Calculated properties

* MoWO6 (space group P4/mmm, #123), +1.5% biaxial strain parallel to (001): HSE06@PBE calculated direct band gap 1.715 eV
* tetragonal germanium dioxide, biaxially strained by +2% in the (001) plane, cell otherwise fixed: GGA-PBE calculated direct band gap 1.020 eV [expt.: unstrained GeO2 (rutile, P42/mnm): band gap = 4.68 eV]
* Cs2PtCl6 (space group Fm-3m), -0.75% uniaxial strain along [001]: HSEsol calculated direct band gap 3.418 eV [expt.: unstrained Cs2PtCl6 (Fm-3m): optical gap = 2.16 eV (powder)]
* Pb4Sb2S5Te2 (space group R-3m, #166), uniaxial strain ∥ [1-100]: -1.6%: r²SCAN calculated direct band gap 0.471 eV
* Al5InSb6 (space group P31m, #157), -1% biaxial strain parallel to (0001): HSE06@PBE calculated direct band gap 1.653 eV
* SiGe (space group R-3m), +2% biaxial strain in the (0001) plane: HSE calculated direct band gap 0.719 eV
* γ-tin nitride: GGA-PBEsol calculated direct band gap 0.490 eV [expt.: band gap = 1.6 eV (powder, soft X-ray absorption and emission spectroscopy)]
* titanium dioxide (space group P42/nmc, #137), at the lattice parameters of HfO2: HSEsol calculated direct band gap 3.491 eV [expt.: unstrained TiO2 (anatase, I41/amd): smallest direct gap = 3.98 eV (experiment quoted from earlier work)]
* MgCd2ZnS4 (space group P3m1, #156), uniaxial strain ∥ [11-20]: -2.4%: GGA-PBEsol calculated direct band gap 1.451 eV
* SrTaSbO6 (space group F-43m, #216), at the lattice parameters of CaTaSbO6: LDA+U calculated direct band gap 3.394 eV
* BiSb3Se6, sheet: GGA-PBEsol (remark: doubtful: the cells may differ in a second way, such as a distortion that only some of them made, so their differences needn't come from the stated change) calculated direct band gap 1.193 eV
* Al6PAs3Sb2 (space group Cm, #8): GGA-PBE calculated direct band gap 0.974 eV